With GGA-PBE, we obtain for WMo₇N₈ (Cm) (at 6 GPa) a density of states N(E) averaged over approximately EF ± 0.4 eV of 0.400 states/eV per atom.
With GGA-PBEsol, we obtain for Mg₃CdO₄ (Pm3̄m) (+2% biaxial strain in the (110) plane, other dimensions held) an average distance from each atom to its closest neighbor of 2.220 Å, a minimum first-shell coordination distance d_min of O of 2.220 Å and a longest center-to-vertex distance in the O coordination polyhedron of 2.242 Å.
With LDA, we obtain for a two-dimensional (2D) nanosheet of Sn₂Pb₂S₃Te a calculated smallest direct gap of 0.286 eV.
Calculations on In₂PAs (Pmn2₁) (+1% uniaxial strain along [100]) with SevenNet-0+D3(BJ) (machine-learned potential) yield an energy relative to the unstrained structure of 0.522 meV atom⁻¹ and a tension-positive uniaxial stress of 0.644 GPa.
Calculations on KMnF3 (P4/mmm) with LDA (VWN) yield a largest local magnetic moment (spin contribution) of 4.310 μB. When KMnF3 (Pnma) is measured, the ordered moment is 4.8 μB (for Mn, give or take 0.2, at 10 K, by neutron diffraction, on a powder).
With GGA-PBEsol, we obtain for titanium monoarsenide (TiAs) (Fm3̄m) a density of 6.054 g/cm^3, an average distance from each atom to its closest neighbor of 2.563 Å, a cell length a of 5.126 Å and an As-site bond length averaged over the 6 nearest neighbours of 2.563 Å.
With GGA-PBEsol, we obtain for O3-lithium nickel dioxide an average volume per atom of 8.2 A^3/atom.
With PET-OMAD-S (machine-learned potential), we obtain for LiCu₄PAs₂ (P4/mmm) a compression modulus of 54 GPa.
Calculations on IrCo4Al7 (Pmmm) (+1% biaxial strain in the (001) plane) with PET-OMat-S (machine-learned potential) yield an energy relative to the unstrained structure of 3.174 meV atom⁻¹ and a half-trace of the in-plane stress tensor (compression negative) of 3.337 GPa.
With PBEsol+D3(BJ), we obtain for In₂AsSb (P4mm) (started as Pmm2) (remark: doubtful) a density of states N(E) averaged over approximately EF ± 0.4 eV of 0.368 states/eV per atom.
With GGA-PBEsol, we obtain for a two-dimensional (2D) nanosheet of plumbous oxide (PbO) (+1% biaxial strain in its plane) a reciprocal of the direction-averaged inverse hole effective mass of 1.460 m_e, an energy relative to the unstrained structure of 0.705 meV atom⁻¹ and an avg. in-plane σ2D (tension > 0) of 0.531 N/m.
With GGA-PBEsol, we obtain for α-manganese sulphate (spins alternating (001) planes) an average volume per atom of 11.9 A^3/atom. Experiment gives MnSO4 (Cmcm) a volume of 12.09 Å³/atom (diffraction).
With GGA-PBE, we obtain for Mn₂PCl (R3̄m) (at 6 GPa) a magnetic moment of 0.00 μ_B/atom.
Calculations on ZrGeN₂ (P4/mmm) with r²SCAN yield an average volume per atom of 12.1 A^3/atom.
Calculations on La₃Si₂N₃O₄ (Immm) with MACE-MPA-0 (machine-learned potential) yield a compression modulus of 169 GPa.
Calculations on CdZnTiSe₄ (I4̄) (+3% biaxial strain in the (001) plane) with GLLB-SC yield a CBM effective mass of 0.79 m_e.